Calculated properties

Crystal  Symmetry  System  measured  Theory  Remark  Result
silver thiogallate  P3m1  -  AgGaS2 (I-42d): bulk modulus 60 GPa (give or take 8, by high-pressure x-ray diffraction)  DFT (PBEsol)  -  bulk modulus B$_{0}$ 85 GPa
SnTiSe$_{2}$Te$_{2}$  P2/m  -  -  DFT (LDA)  without LO-TO splitting  highest optical phonon frequency at Γ 267 cm⁻¹
Ta2SnSi3C6  P1  -  -  optB88-vdW  doubtful: it includes the strain energy of another functional's geometry  formation energy 0.53 eV atom⁻¹
gray As  R-3m  +1.5% uniaxial strain along [11-20]  -  r²SCAN+D3(BJ)  -  strain energy E$_{s}$ 1.278 meV per atom; stress along the uniaxial loading direction (positive for tension) 1.361 GPa
MoTiTa$_{2}$Si$_{4}$  Pmm2  uniaxial [010] strain of -0.5%  -  DFT (LDA)  -  density of states within about 0.2 eV of the Fermi energy 0.419 states/eV per atom; strain energy E$_{s}$ 0.169 meV per atom; stress along the uniaxial loading direction (positive for tension) -1.102 GPa
GaFe$_{6}$Ge  P4/mmm  (001) plane strained biaxially by +3%  -  SevenNet-0 (machine-learned potential)  -  average volume per atom 12.3 Å^3/atom
SnU  R-3m  uniaxial [0001] strain of +2.4%  -  SOGGA  -  density of states within about 0.2 eV of the Fermi energy 2.164 states/eV per atom; mean carrier speed at the Fermi energy 2.540 10⁵ m/s; spin polarisation near the Fermi level 48.97 %; highest spin moment of any atom 1.796 μ_B; stress along the uniaxial loading direction (positive for tension) 4.601 GPa
C$_{23}$H$_{12}$F$_{3}$NO$_{6}$S$_{4}$  P-1  -  -  HSE06+D3(BJ)  -  calculated lowest direct bandgap 1.775 eV
Pt$_{4}$Mg$_{2}$B  Cmmm  (001) plane strained biaxially by -1%  -  MS-PBEl  -  density of states within about 0.2 eV of the Fermi energy 0.299 states/eV per atom
Sc$_{2}$TlRbSe$_{4}$  P-6m2  fixed RbTlSc$_{2}$S$_{4}$ cell  -  SevenNet-0 (machine-learned potential)  -  Voigt–Reuss–Hill shear modulus 24.49 GPa; polycrystalline Young's modulus (Hill) 66.01 GPa; second-order elastic constant C$_{11}$ 89.85 GPa; second-order elastic constant C$_{12}$ 52.91 GPa; second-order elastic constant C$_{13}$ 63.12 GPa; second-order elastic constant C$_{33}$ 127.3 GPa
Hg$_{2}$Mn$_{4}$S$_{5}$Se  P3m1  -  -  PET-OMat-S (machine-learned potential)  -  softest optical mode frequency at q = 0 (negative if unstable) 16.88 cm⁻¹
NdPt2Si2  I4/mmm  -  -  DFT (PBEsol)  -  average volume per atom 17.1 Å^3/atom
Co3Pt2Al3  R-3m  -  -  EAM (force field)  -  softest optical mode frequency at q = 0 (negative if unstable) 56.45 cm⁻¹
CaBiSe2Br  C2/m  +1.5% biaxial strain in the (001) plane, other dimensions held  -  N12  -  calculated energy gap 1.47 eV
FeCoSn  P3m1  -  -  PBEsol+DMFT  -  largest screened d-shell local moment in the paramagnetic phase 2.513 μ_B; max. instantaneous d moment 2.711 μ_B
tungsten diselenide  P-6m2  under 2 GPa pressure  WSe2 (hexagonal, P63/mmc) at ambient pressure: density 9 g/cm³  HSE06+D3  -  cell length a 3.243 Å; unit cell dimension c 6.917 Å; calculated density 9.007 g/cm^3; avg. NN distance r$_{NN}$ 2.507 Å; minimum first-shell distance around Se 2.507 Å; longest center-to-vertex distance in the Se coordination polyhedron 2.507 Å